When Al5AsO9 (Cmc21) is calculated with an optimally tuned hybrid with spin-orbit coupling, the calculated band gap is 7.58 eV.

When GePoO4 (I4_1/a) is calculated with HSE06, the calculated band gap is 4.39 eV.

When BiGeAsO6 (P312) is calculated with HSE06 with spin-orbit coupling, the calculated band gap is 3.28 eV.

When Li2BaSiS4 (I-42m) is calculated with DD-r2SCANH with spin-orbit coupling, the calculated band gap is 4.55 eV.

We ran HSE06 on As4Te5I2 (R-3m) and found that its calculated band gap is 0.80 eV.

We ran HSE06 on o-lithium tetrahydridoborate and found that its calculated band gap is 8.44 eV.

When SrTiSiO5 (C2/c) is calculated with DD-r2SCANH with spin-orbit coupling, the calculated band gap is 5.51 eV.

In experiments on LiBO2 (P21/c), the optical gap is 7.56 eV (vacuum-UV transmission cutoff). We ran HSE06 on lithium metaborate (Pnma) and found that its calculated band gap is 7.04 eV.

When BaHSI (R3m) is calculated with HSE06, the calculated band gap is 4.94 eV.

When SrRh2B2 (I4/mmm) is calculated with PBE, the calculated band gap is 0.00 eV.

Measurements on GeTe (R3m) find an optical gap of 0.8 eV (crystalline, approximate absorption edge, probably Burstein-shifted above the true gap). When rhombohedral germanium(II) telluride is calculated with HSE06, the calculated band gap is 0.80 eV.

When SnICl (Pnma) is calculated with rev-vdW-DF2, the calculated band gap is 2.31 eV.

We ran r2SCAN+U on LiNi2CrO4 (Fmmm) and found that its calculated band gap is 3.30 eV.

When LiBaLaCl6 (P3) is calculated with DD-RSH-CAM with spin-orbit coupling, the calculated band gap is 7.63 eV.

When NaPbF3 (R3c) (start: r²SCAN) is calculated with GW (G0W0@r2SCAN), the calculated band gap is 7.28 eV.

We ran HSE06 on KAuS (Cmcm) and found that its calculated band gap is 2.99 eV.

When CsZn3PI4 (P3m1) is calculated with HSE06, the calculated band gap is 3.24 eV.

We ran r2SCAN+rVV10 on PbSnTe2 (R-3m) and found that its calculated band gap is 0.54 eV.

When BaPdF6 (R-3m) is calculated with HSE06, the calculated band gap is 4.30 eV.

We ran HSE06 on CsBiTe4 (P4/nbm) and found that its calculated band gap is 0.07 eV.

We ran HSE06 on tetragonal potassium trifluorocuprate(II) (I4/mcm) and found that its calculated band gap is 4.37 eV.

When ErTeI (Pmmn) is calculated with HSE06 (remark: 4f levels left out), the calculated band gap is 1.83 eV.

We ran HSE06 with spin-orbit coupling on NaPd2S3 (P63mc) and found that its calculated band gap is 1.72 eV.

In experiments on HgIn2Se4 (I-4), the band gap is 1.45 eV. When mercury indium selenide (Pc) is calculated with HSE06, the calculated band gap is 1.48 eV.